DFT results

| formula | symmetry | method | remark | result | measured |
|---|---|---|---|---|---|
| triclinic AgMn(IO3)3 | P-1, No. 2 | HSE06 | - | theoretical smallest direct gap 3.40 eV; theoretical SOC-corrected band gap 3.30 eV | - |
| C7H10ClN3O3S | P-1 | HSE06 | - | theoretical smallest direct gap 4.89 eV; theoretical SOC-corrected band gap 4.75 eV | - |
| monoclinic Sr(SH)2·2H2O | C2/m, No. 12 | HSE06 | - | theoretical smallest direct gap 5.09 eV; theoretical SOC-corrected band gap 4.97 eV | - |
| monoclinic IrI2Br | C2/m, No. 12 | HSE06 | - | theoretical smallest direct gap 2.36 eV; theoretical SOC-corrected band gap 2.18 eV; theoretical spin-orbit-corrected direct band-gap energy 2.29 eV | - |
| triclinic Hf2ON2 | P1, No. 1 | r2SCAN | - | theoretical smallest direct gap 2.48 eV; theoretical SOC-corrected band gap 2.33 eV | - |
| BaTcO4I | C2/m | HSE06 | - | theoretical smallest direct gap 1.30 eV; theoretical SOC-corrected band gap 1.09 eV; theoretical spin-orbit-corrected direct band-gap energy 1.22 eV | - |
| Zn2PI | I-42d | r2SCAN+rVV10 | - | theoretical smallest direct gap 2.40 eV; theoretical SOC-corrected band gap 2.26 eV | - |
| orthorhombic KCoNp2S4 | Cmcm, No. 63 | HSE06 | - | theoretical smallest direct gap 1.21 eV | - |
| orthorhombic Ba4FeTi2O10 | Cmce, No. 64 | HSE06 | - | theoretical smallest direct gap 3.55 eV | - |
| rhombohedral ordered Hg0.75Cd0.25Cl2 | R-3m, No. 166 | HSE06 | - | theoretical smallest direct gap 3.41 eV; theoretical SOC-corrected band gap 3.38 eV; theoretical spin-orbit-corrected direct band-gap energy 3.38 eV | - |
| triclinic KAuI6 | P-1, No. 2 | HSE06 | - | theoretical smallest direct gap 1.65 eV; theoretical SOC-corrected band gap 1.22 eV; theoretical spin-orbit-corrected direct band-gap energy 1.54 eV | - |
| orthorhombic Cs4Au2BiSb | Amm2, No. 38 | r2SCAN+rVV10 | - | theoretical smallest direct gap 1.40 eV; theoretical SOC-corrected band gap 1.18 eV | - |
| monoclinic TlNbCl6 | C2/c, No. 15 | HSE06 | - | theoretical smallest direct gap 3.17 eV; theoretical SOC-corrected band gap 3.13 eV; theoretical spin-orbit-corrected direct band-gap energy 3.13 eV | - |
| orthorhombic RbLiPu2Se4 | Cmcm, No. 63 | HSE06 | - | theoretical smallest direct gap 1.74 eV | - |
| Tl2IrF6 | P-3m1 | HSE06 | - | theoretical smallest direct gap 2.05 eV | - |
| rhombohedral TlScS2 | R-3m, No. 166 | HSE06 | - | theoretical smallest direct gap 2.61 eV; theoretical SOC-corrected band gap 1.19 eV; theoretical spin-orbit-corrected direct band-gap energy 2.58 eV | TlScS2 (P63/mmc): band gap = 1.51 eV (optical) |
| trigonal TlPdGaF6 | P312, No. 149 | r2SCAN | - | theoretical smallest direct gap 2.35 eV; theoretical SOC-corrected band gap 2.25 eV | - |
| monoclinic K2MnCr2Se6 | C2/m, No. 12 | HSE06 | - | theoretical smallest direct gap 0.73 eV | - |
| trigonal TlVAsI6 | P312, No. 149 | HSE06 | - | theoretical smallest direct gap 2.34 eV; theoretical SOC-corrected band gap 2.13 eV | - |
| cubic Ho3Cu3Sb4 | I-43d, No. 220 | HSE06 | 4f levels left out | theoretical smallest direct gap 0.70 eV; theoretical SOC-corrected band gap 0.52 eV; theoretical spin-orbit-corrected direct band-gap energy 0.62 eV | - |
| trigonal NaCaGdF6 | P3, No. 143 | HSE06 | - | theoretical smallest direct gap 9.79 eV | - |
| TaS2Br2 | P-1 | HSE06 | - | theoretical smallest direct gap 2.46 eV; theoretical SOC-corrected band gap 2.37 eV; theoretical spin-orbit-corrected direct band-gap energy 2.43 eV | - |
| orthorhombic Ag2CoScF7 | Imma, No. 74 | HSE06 | - | theoretical smallest direct gap 3.09 eV | - |
| tetragonal ZnGa2Te4 | I-42m, No. 121 | HSE06 | - | theoretical smallest direct gap 1.35 eV; theoretical SOC-corrected band gap 0.99 eV; theoretical spin-orbit-corrected direct band-gap energy 1.05 eV | ZnGa2Te4 (defect chalcopyrite, I-4): band gap = 1.35 eV (298 K, structure uncertain); ZnGa2Te4 (phase not stated): band gap = 1.35 eV (298 K, structure uncertain) |